Formula, Space group, expt., Theory, Remark, Result
rhombohedral NaAlSe2 (sodium aluminum selenide), "R-3m, #166", NaAlSe2 (C2/c): volume = 24.88 Å³/atom (diffraction), MS-B86bl, -, volume 21.6 Å^3/atom
rhombohedral YRbO2 (yttrium rubidium oxide), "R-3m, #166", -, r2SCAN, -, volume 19.6 Å^3/atom
tetragonal Cu2As (copper arsenide), "P4/nmm, #129", -, r²SCAN+rVV10, -, electronic DOS in a window of about ±0.2 eV centered on the Fermi energy 0.337 states/eV per atom
hexagonal HfZrCS, "P6_3mc, #186", -, OFR2, -, E_f -1.54 eV atom⁻¹
tetragonal BaAgSi3 (barium silver silicide), "I4mm, #107", -, PBEsol, -, resistivity–mean free path product in the basal plane 14.39 10⁻¹⁶ Ω m²; ρλ figure of merit for c-axis transport 58.28 10⁻¹⁶ Ω m²; Poisson's ratio from the Hill-averaged bulk and shear moduli 0.259; longitudinal wave speed cL in a polycrystal 5.040 km s⁻¹; isotropic aggregate VS 2.875 km s⁻¹; elastic-constant Debye temperature TD 349.2 K
Ca2MgNSb, P4/mmm, -, LDA, without LO-TO splitting, highest Γ-point phonon frequency 473 cm⁻¹
orthorhombic Ca3SeSiC2, "Cmmm, #65", -, TM, -, E_f -0.23 eV atom⁻¹
NbPd2Cu, P4/mmm, -, TPSS, "doubtful: a missing or small moment may come from starting with too little spin, or none", net magnetic moment μ 0.00 μB/atom